First-principles data

Calculations on the (010) surface of TiNbSi4 [Amm2] (7.0 Å film) with PBE yield a DOS near EF (about ±0.2 eV) of 0.491 states/eV per atom.
Calculations on carbon incorporated on the nitrogen sublattice (C_N) (site 2 of 2) in monoclinic TiHf₂N₃ [C2/m, No. 12] (1 in 15) with LDA yield a DOS near EF (about ±0.4 eV) of 0.359 states/eV per atom.
With PBE, we obtain for arsenic incorporated on the sulfur sublattice (As_S) in a sheet of ZrS₂ (under +1% of biaxial strain in its plane, 12.5% As) a height difference Δz between the highest and lowest atoms of 3.118 Å, an average nearest-neighbor distance at the 3-coordinate dopant site of 2.734 Å and a ΔA_atom/A_atom of 0.000 %.
As measured, undoped Cd4HgTe5 (alloy, F-43m) has a band gap of 1.05 eV (300 K, optical transmission). Calculations on Mg substituting for Cd (site 4 of 4) in Cd4HgTe5 [Cm] (1 in 12) with PBE0@PBE yield a calculated width of the largest electronic gap close to EF of 1.560 eV and a calculated energy of the lowest unoccupied state relative to the highest occupied state of 1.560 eV.
Experimentally, MoS2 (2H monolayer, P63/mmc) has an ionisation energy of 6.02 eV (monolayer, UPS). With LDA, we obtain for a two-dimensional crystal of 3R-MoS₂ [R3m, No. 160] (2 layers) (remark: doubtful) an ionization energy of 5.50 eV.
With LDA, we obtain for a film, in (112̄0) orientation, of ordered In₀.₅Ga₀.₅N (about 8 Å thick (on the ordered crystal's own axes), with Sc for the outermost In) an ionization energy of 4.60 eV.
With PBEsol, we obtain for a (010)-oriented orthorhombic ordered Si₀.₅Ge₀.₅ surface [Imm2, No. 44] (7.9 Å film, hydrogen-capped) a film thickness t between the outermost non-hydrogen atom centers of 5.850 Å and a shortest distance between non-H atoms of 2.360 Å.
With PBE, we obtain for a neutral missing copper atom (V_Cu) (site 2 of 2) in monoclinic Cu₄LaCaGe₄ [C2/m, No. 12] (30-atom cell) an average outward movement of the atoms coordinating the defect site of -0.087 Å and a maximum host-atom displacement of 0.103 Å.
Calculations on indium incorporated on the tin sublattice (In_Sn) (next to 14 Li) in orthorhombic Sn₂Li₇ [Cmmm, No. 65] (1 in 8) with PBE+rVV10L yield a DOS near EF (about ±0.4 eV) of 0.211 states/eV per atom.
With r²SCAN, we obtain for trigonal ordered Ti₀.₅Hf₀.₅Se₂ [P3̄m1, No. 164] a DOS near EF (about ±0.4 eV) of 0.164 states/eV per atom.
Calculations on MgCd2ZnTe4 [I-4] with PBE yield an E_f of -0.55 eV atom⁻¹.
With r²SCAN, we obtain for a (010)-oriented monoclinic GaAl₂Li₃O₆ surface [C2/m, No. 12] (8.5 Å film) a calculated E_gap of 4.11 eV.
Calculations on the (11-20) surface of PbSiGe2 [P3m1] (6.3 Å film) with PBEsol yield an average distance from each atom to its closest neighbor of 2.498 Å, a film thickness (nucleus to nucleus) of 4.914 Å and a shortest nearest-neighbor distance of 2.381 Å.
Calculations on monoclinic Al₂Ga₄AsN₃P₂ [C2, No. 5] with PBE yield a density of 4.494 g cm⁻³, an average distance from each atom to its closest neighbor of 2.088 Å, a length of lattice vector a of 5.074 Å, a unit-cell parameter b of 14.71 Å, a cell parameter along the c axis of 5.066 Å and a conventional unit-cell parameter β of 90.52 deg.
With LDA, we obtain for trigonal GaIn₃Te₂Se₂ [P3m1, No. 156] a calculated energy of the lowest unoccupied state relative to the highest occupied state of 0.079 eV.
With r²SCAN, we obtain for a neutral missing silicon atom (V_Si) (site 3 of 5) in orthorhombic ordered WGe₀.₂₅Si₁.₇₅ [Amm2, No. 38] (24-atom cell, from the pure elements) a defect formation enthalpy ΔHf of 2.32 eV.